Calculated properties

According to MACE-MPA-0 (machine-learned potential), AgAuBr2 [No. 160] (remark: without LO-TO splitting) has a maximum zone-center phonon frequency (no LO-TO splitting) of 117 cm-1.
According to PET-OMAD-S (machine-learned potential), Na5Cl4I [No. 123] (remark: without LO-TO splitting) has a maximum zone-center phonon frequency (no LO-TO splitting) of 241 cm-1.
At the SevenNet-0 (machine-learned potential) level, SnZrBa4O8 [No. 12] (remark: without LO-TO splitting) shows a maximum zone-center phonon frequency (no LO-TO splitting) of 672 cm-1.
At the PET-OMAD-S (machine-learned potential) level, In2PdSi2 [No. 164] (remark: without LO-TO splitting) shows a maximum zone-center phonon frequency (no LO-TO splitting) of 445 cm-1.
At the DFT (PBE) level, AlInAsSb [No. 160] (in the unit cell of GaAlAsSb) (remark: without LO-TO splitting) shows a maximum zone-center phonon frequency (no LO-TO splitting) of 328 cm-1.
According to DFT (PBE), fluorite-type cobalt disilicide (6 GPa) (remark: without LO-TO splitting) has a maximum zone-center phonon frequency (no LO-TO splitting) of 355 cm-1.
According to DFT (PBEsol), a 2D slab of indium monotelluride (remark: without LO-TO splitting) has a maximum zone-center phonon frequency (no LO-TO splitting) of 206 cm-1.
At the DFT (PBEsol) level, Cd2MgS2Se [No. 156] ((11-20) biaxial strain, ε_∥ = -2.4%, ε_⊥ = 0) (remark: without LO-TO splitting) shows a maximum zone-center phonon frequency (no LO-TO splitting) of 367 cm-1.
According to DFT (PBEsol), h-magnesium oxide (remark: without LO-TO splitting) has a maximum zone-center phonon frequency (no LO-TO splitting) of 532 cm-1. When MgO (rocksalt, Fm-3m) is measured, the highest zone-centre phonon is 396.5 cm⁻¹ (single crystal, 295 K, infrared reflectance).
According to r2SCAN meta-GGA, tetragonal CsO2 [I4/mmm] (-3.6% biaxial strain in the (001) plane, other dimensions held) (remark: without LO-TO splitting) has a maximum zone-center phonon frequency (no LO-TO splitting) of 1192 cm-1. Measurements on unstrained CsO2 (I4/mmm) find a highest zone-centre phonon of 1137 cm⁻¹ (300 K, Raman).
According to DFT (PBEsol), GeSi5 [No. 119] (remark: without LO-TO splitting) has a maximum zone-center phonon frequency (no LO-TO splitting) of 496 cm-1.
According to PET-OMat-S (machine-learned potential), W2Hf2C3 [No. 166] (remark: without LO-TO splitting) has a maximum zone-center phonon frequency (no LO-TO splitting) of 659 cm-1.
At the DFT (PBEsol) level, SnSiC2 [P3m1] (remark: without LO-TO splitting) shows a maximum zone-center phonon frequency (no LO-TO splitting) of 841 cm-1.
At the PET-OMat-S (machine-learned potential) level, CoFe3B4 [No. 6] (remark: without LO-TO splitting) shows a maximum zone-center phonon frequency (no LO-TO splitting) of 746 cm-1.
At the r2SCAN meta-GGA level, wurtzite InN [P63mc] (remark: without LO-TO splitting) shows a maximum zone-center phonon frequency (no LO-TO splitting) of 574 cm-1. Experimentally, InN (F-43m) has a highest zone-centre phonon of 457 cm⁻¹ (film, Raman scattering).
At the PET-MAD-S 1.6 (machine-learned potential) level, CuPt-type GaInP2 (remark: without LO-TO splitting) shows a maximum zone-center phonon frequency (no LO-TO splitting) of 353 cm-1. Experimentally, GaInP2 (alloy, F-43m) has a highest zone-centre phonon of 372 cm⁻¹ (infrared transmission).
At the rVV10 level, AlB5Sb6 [No. 189] (remark: without LO-TO splitting) shows a maximum zone-center phonon frequency (no LO-TO splitting) of 731 cm-1.
At the r2SCAN meta-GGA level, LiOH [R3m] (-1.5% uniaxial strain along [0001]) (remark: without LO-TO splitting) shows a maximum zone-center phonon frequency (no LO-TO splitting) of 3707 cm-1. As measured, unstrained LiOH (P4/nmm) has a highest zone-centre phonon of 3678 cm⁻¹ (powder, infrared absorption).
According to DFT (PBE), Hf3Ge2 [P4/mbm] (remark: without LO-TO splitting) has a maximum zone-center phonon frequency (no LO-TO splitting) of 239 cm-1.
At the DFT (PBEsol) level, Ni3Sn [Fm-3m] (remark: without LO-TO splitting) shows a maximum zone-center phonon frequency (no LO-TO splitting) of 240 cm-1.
At the DFT (PBEsol) level, HfSiO4 [Cmmm] (remark: without LO-TO splitting) shows a maximum zone-center phonon frequency (no LO-TO splitting) of 853 cm-1. Experiment gives HfSiO4 (I41/amd) a highest zone-centre phonon of 1022 cm⁻¹ (powder, Raman spectroscopy).
At the PET-OMAD-S (machine-learned potential) level, W2ZnCaO8 [No. 3] (remark: without LO-TO splitting) shows a maximum zone-center phonon frequency (no LO-TO splitting) of 884 cm-1.
At the MACE-MPA-0+D3(BJ) (machine-learned potential) level, W4Se5Te3 [No. 8] (remark: without LO-TO splitting) shows a maximum zone-center phonon frequency (no LO-TO splitting) of 277 cm-1.
At the PET-OMat-S (machine-learned potential) level, NbTaNa2O6 [No. 146] (remark: without LO-TO splitting) shows a maximum zone-center phonon frequency (no LO-TO splitting) of 762 cm-1.